compound & space group & system & theory & remark & volume per atom [A^3/atom] & observed \\
\hline
MnP-type WP & Pnma & +2% uniaxial strain along [100] & GGA-PBEsol & - & 14.4 & unstrained WP (Pnma): volume 14.39 Å³/atom (diffraction) \\
orthorhombic Nb$_{3}$VNi$_{8}$ & Immm, no. 71 & - & PET-OMat-S (machine-learned potential) & - & 12.9 & - \\
orthorhombic Cu$_{2}$HgSnSe$_{2}$Te$_{2}$ & Fmm2, no. 42 & uniaxial strain ∥ [010]: +0.5% & HSE06 hybrid DFT & - & 27.7 & - \\
Au2Al2Se3Te & C2 & - & DFT-LDA & - & 24.2 & - \\
tetragonal ZnZr$_{2}$Ti & P4/mmm, no. 123 & - & PET-MAD-S 1.6 (machine-learned potential) & - & 19.6 & - \\
LiNbO3-type MgTiO$_{3}$ & - & uniaxial strain ∥ [11$\bar{2}$0]: +1% & rigid-ion Morse (force field) & - & 10.3 & unstrained MgTiO3 (R-3): volume 10.26 Å³/atom (diffraction) \\
orthorhombic La$_{2}$InGa$_{3}$Al$_{4}$ & Amm2, no. 38 & - & GGA-PBEsol & - & 20.8 & - \\
monoclinic HfO$_{2}$ & P2$_{1}$/c, no. 14 & - & r2SCAN meta-GGA & - & 11.5 & volume 11.53 Å³/atom (diffraction) \\
orthorhombic InPS$_{3}$ & Immm, no. 71 & - & DFT-LDA & - & 21.2 & - \\
TiSnS3Se & Pm & at 8 GPa & HSE06+D3(BJ) & - & 18.3 & - \\
tetragonal La$_{2}$Mn$_{2}$O$_{3}$S$_{2}$ & I4/mmm, no. 139 & - & PET-OMat-S (machine-learned potential) & not the ground state & 17.5 & - \\
tetragonal Sc$_{3}$PdNi$_{2}$ & P4/mmm, no. 123 & - & MACE-MPA-0 (machine-learned potential) & - & 16.7 & - \\
trigonal CaInFeF$_{6}$ & P312, no. 149 & - & GGA-PBEsol & doubtful & 17.1 & - \\
hexagonal Ag$_{2}$NiSi & P6$_{3}$/mmc, no. 194 & - & r2SCAN meta-GGA & - & 15.3 & - \\
rhombohedral K$_{3}$ScCl$_{6}$ & R$\bar{3}$, no. 148 & uniaxial strain ∥ [0001]: +1.6% & HSE06 hybrid DFT & - & 31.4 & - \\
gamma''-NbNi$_{3}$ & I4/mmm, no. 139 & - & PET-OMat-S (machine-learned potential) & - & 12.4 & volume 12.14 Å³/atom (diffraction) \\
tetragonal SrAuBi & I4$_{1}$md, no. 109 & - & GGA-PBEsol & - & 30.1 & SrAuBi (P63/mmc): volume 28.80 Å³/atom (diffraction) \\
Zn3Al2O6 & R3m & - & PET-OMat-S (machine-learned potential) & - & 10.9 & - \\
tetragonal TiSnO$_{4}$ & I$\bar{4}$m2, no. 119 & - & PBEsol+U & - & 12.9 & - \\
orthorhombic CsTlCu$_{2}$Cl$_{4}$ & I222, no. 23 & - & r2SCAN+SOC & - & 30.6 & - \\
TaMoAs2 & Imm2 & - & GGA-PBEsol & - & 16.5 & - \\
ZnCdTi4O10 & Amm2 & - & DFT-LDA & - & 13.3 & - \\
monoclinic RbGeH$_{2}$ & C2, no. 5 & - & MACE-MPA-0 (machine-learned potential) & - & 24.1 & - \\
InP & - & - & r2SCAN meta-GGA & - & 25.8 & volume 25.27 Å³/atom (diffraction) \\